Calculated properties

La3Sn (Pm-3m, No. 221) was studied in r²SCAN+rVV10, where its atomic volume equals 31.4 Å³ per atom. As measured, it has a volume of 33.65 Å³/atom (diffraction).
Al5RhSc (P4/mmm, No. 123) was studied in DFT (r2SCAN), where its atomic volume equals 16.9 Å³ per atom.
BiBr6Cs2Na (I4/m, No. 87) was studied in r²SCAN+rVV10, where its atomic volume equals 36.2 Å³ per atom.
AgRb2Se4V (Fddd, No. 70) was studied in r²SCAN+rVV10, where its atomic volume equals 30.1 Å³ per atom. In experiments on it, the volume is 30.71 Å³/atom (diffraction).
Ga3Na (I-4m2, No. 119) was studied in DFT (r2SCAN), where its atomic volume equals 22.9 Å³ per atom.
As2Sn2Sr (P-3m1, No. 164) was studied in DFT (r2SCAN), where its atomic volume equals 29.9 Å³ per atom. When As2Sn2Sr (R3m) is measured, the volume is 27.27 Å³/atom (diffraction).
CsRaSn4 (F-43m, No. 216) was studied in DFT (r2SCAN), where its atomic volume equals 34.4 Å³ per atom.
Within optB86b-vdW, Si3P2S7 (C2) is found to have an atomic volume of 25.1 Å³ per atom.
Within DFT (r2SCAN), NaPd2 (P6/mmm) is found to have an atomic volume of 16.9 Å³ per atom.
Within optB86b-vdW, lead(II) bromide (Pnnm, No. 58) is found to have an atomic volume of 36.4 Å³ per atom. Experimentally, PbBr2 (Pnma) has a volume of 30.34 Å³/atom (diffraction).
Within r²SCAN+rVV10, BrIn3P2S (Pmn2_1, No. 31) is found to have an atomic volume of 27.3 Å³ per atom.
AgCuO2 (C2/m, No. 12) was studied in r²SCAN+rVV10, where its atomic volume equals 11.6 Å³ per atom. Experiment gives AgCuO2 (R-3m) a volume of 12.39 Å³/atom (diffraction).
Within DFT (r2SCAN), AlLiN4Ti2 (P2/m, No. 10) is found to have an atomic volume of 9.0 Å³ per atom.
Within DFT (r2SCAN), HgNb3 (Pm-3n, No. 223) is found to have an atomic volume of 18.4 Å³ per atom.
Within DFT (PBEsol), AuMg2Sr2 (Immm, No. 71) is found to have an atomic volume of 29.8 Å³ per atom.
Within r²SCAN+rVV10, F3SnTl (R3m, No. 160) is found to have an atomic volume of 19.8 Å³ per atom.